{"formula": "InNi₂La", "sg": "Pmma", "xc": "DFT-r2SCAN", "bulk elastic modulus [GPa]": 82}
{"formula": "Bi3InTe6", "sg": "Cm", "case": "neutral Te vacancy", "xc": "r²SCAN+rVV10", "net magnetic moment of the vacancy supercell relative to the pristine supercell [μB]": 0.00}
{"formula": "Rb₂AsS₃", "sg": "C2/m", "case": "neutral S vacancy (VS)", "xc": "DFT-r2SCAN", "net magnetic moment of the vacancy supercell relative to the pristine supercell [μB]": 0.00}
{"formula": "NiPtO2", "sg": "R-3m", "xc": "r²SCAN+U", "shear modulus μ [GPa]": 85, "elastic modulus [GPa]": 223}
{"formula": "Mg2PN3", "sg": "Cmc21", "xc": "HSE06+D3", "computed band gap [eV]": 5.3, "lab value": "band gap = 5.3 eV (powder, N K-edge X-ray emission and absorption spectroscopy)"}
{"formula": "Ti₈Sb", "sg": "I4/mmm", "xc": "DFT-r2SCAN", "shear modulus μ [GPa]": 46, "elastic modulus [GPa]": 122}
{"formula": "SnIrSe", "sg": "Pbca", "xc": "DFT-r2SCAN", "average volume per atom [Å³/atom]": 20}
{"formula": "Bi₇O₆F₉", "sg": "Aem2", "xc": "DFT-HSE06", "computed band gap [eV]": 4.2}
{"formula": "SnAu₂ZnTeS₃", "sg": "Cm", "xc": "DFT-HSE06", "valence-band N_v*K* at the HSE06 level": 3.4, "HSE06 hole effective mass along the lightest direction [m₀]": 0.35, "largest eigenvalue of the HSE06 hole effective mass tensor [m₀]": 11.28, "smallest HSE06 direct gap between the top two valence bands near the band edge [eV]": 1.45, "assured N_v*K* for holes (HSE06)": 2.9, "assured hole DOS mass m_dh calculated with the HSE06 hybrid functional [m₀]": 1.67}
{"formula": "MoCr₇Sr₈O₃₂", "sg": "P1", "xc": "evGW0", "computed band gap [eV]": 5.8}
{"formula": "ScCd2", "sg": "Cmcm", "xc": "DFT-r2SCAN", "remark": "the magnetic order is undecided", "net magnetic moment μ [Bohr magnetons per atom]": 0.0}
{"formula": "TlLa₃O(110) slab", "sg": "Pm3̄m", "xc": "r²SCAN+rVV10", "γ_surf [J/m^2]": 1.3}